1. Cu2Ru4Ta3Ti3 (P-3m1): r²SCAN lattice parameter a 4.376 Å, lattice parameter c 10.80 Å
2. L10 CuNi(110), 3.5 Å film: GGA-PBEsol work function 5.04 eV
3. NbCoTe2 (P21/c), sheet, 2 layers: PBE+D3(BJ) D(E) averaged from about 0.2 eV below to about 0.2 eV above EF 0.803 states/eV per atom
4. BiMgK(100) (P4/nmm), 4.9 Å film: HSE06@PBE valence band maximum below the vacuum level 3.32 eV
5. NbHf2CN2 (P3m1): optB88-vdW D(E) averaged from about 0.4 eV below to about 0.4 eV above EF 0.292 states/eV per atom
6. TiPbS2Se2 (P3m1), Sb substituting for Pb, 1 in 4: r2SCAN+rVV10 (remark: doubtful: it includes the strain energy of another functional's geometry) substitution energy -0.60 eV
7. NbWO4 (I-4m2), (100) surface, 4.0 Å film: PET-OMAD-S (machine-learned potential) surface energy γ 1.05 J/m^2
8. silver chromium diselenide (R3m): PET-OMat-S (machine-learned potential) E_f -0.36 eV/atom
9. B2 AgSc: GGA-PBEsol D(E) averaged from about 0.2 eV below to about 0.2 eV above EF 0.819 states/eV per atom, average Fermi velocity 4.506 10⁵ m/s
10. AuCuSnBi (P3m1), (11-20) surface, 8.7 Å film: GGA-PBEsol work function 4.48 eV
11. Ga2AlB3P6 (Cm): GGA-PBE (remark: doubtful) low-frequency dielectric constant 11.3
12. NaO2 (Pnnm), (010) surface, 13.9 Å film: GGA-PBEsol work function 4.79 eV
13. In3PAs2 (Imm2), (010) surface, 6.4 Å film: GGA-PBEsol surface energy γ 0.61 J/m^2
14. Zr3CN (R3c): PET-OMAD-S (machine-learned potential) atomic volume 14.5 A^3/atom
15. ZrTi2N3 (P-3m1), Ta substituting for Zr, 1 in 4: r²SCAN D(E) averaged from about 0.4 eV below to about 0.4 eV above EF 0.382 states/eV per atom
16. YScAl2O6 (R3): r2SCAN+rVV10 G_Hill 95.36 GPa, E_VRH 246.1 GPa, C11 363.5 GPa, C12 159.9 GPa, C13 118.4 GPa, C33 270.8 GPa
17. ordered SnS1.8Se0.2 (Cm): PBE+D3(BJ) effective mass of electrons 0.37 m_0
18. herzenbergite (tin(II) sulfide), (010) slab, 8.1 Å film: revPBE valence band maximum below the vacuum level 5.00 eV [experiment: SnS (Pnma): ionisation energy 4.71 eV (single crystal, 300 K, XPS)]
19. cubic Ag2O (Pn-3m): r²SCAN E_f -0.15 eV/atom [experiment: formation enthalpy -0.1073 eV/atom (298.15 K)]
20. manganese metal(110) (Fm-3m), 13.5 Å film: GGA-PBE (remark: doubtful) work function 4.43 eV [experiment: Mn (bcc): work function 4.1 eV]
21. ordered CoAgSi0.5Ge1.5 (Pm): LDA (VWN) D(E) averaged from about 0.4 eV below to about 0.4 eV above EF 0.438 states/eV per atom
22. Mg5ZnO6 (C2/m), (100) surface, 6.4 Å film: MACE-MPA-0+D3(BJ) (machine-learned potential) surface energy γ 1.23 J/m^2
23. niobium(II) sulfide(11-20) (P-6m2), 9.8 Å film: MS2 D(E) averaged from about 0.2 eV below to about 0.2 eV above EF 0.686 states/eV per atom
24. ε-tantalum mononitride (P-62m): GGA-PBE (remark: doubtful: it includes the strain energy of another functional's geometry) E_f -1.17 eV/atom [experiment: TaN (hexagonal): formation enthalpy -251 kJ/mol (298 K)]
25. CsCl-type YAg, neutral Y on the Ag site, 32-atom cell, Y-rich: DFT-LDA (remark: doubtful: it includes the strain energy of another functional's geometry) formation energy E_f 0.68 eV
26. lithium orthoantimonate (I4/mmm): PBE+D3(BJ) (remark: doubtful: it includes the strain energy of another functional's geometry) E_f -1.94 eV/atom
27. Zr2S2TeSe, sheet: r²SCAN theoretical bandgap 0.47 eV
28. alpha-MoO3 (Pnma), sheet, 2 layers: PBE0@PBE theoretical min. direct gap 5.062 eV [experiment: MoO3 (orthorhombic alpha-MoO3, Pnma): smallest direct gap 3.2 eV (nanostructure, diffuse reflectance spectroscopy)]
29. LuInO3 (R-3): GGA-PBEsol low-frequency dielectric constant 14.0
30. Pb2Pt2S3Se5, sheet: HSE03 (remark: doubtful) conduction band minimum below the vacuum level 5.28 eV
31. Nb4Ta2O15 (Cm): MACE-MPA-0 (machine-learned potential) E_f -2.77 eV/atom
32. cristobalite-like boron arsenate, neutral O vacancy defect, 30-atom cell: HSE06@PBE theoretical widest DOS gap near the Fermi level EF 4.615 eV, theoretical energy separation between the highest filled and lowest empty states 4.615 eV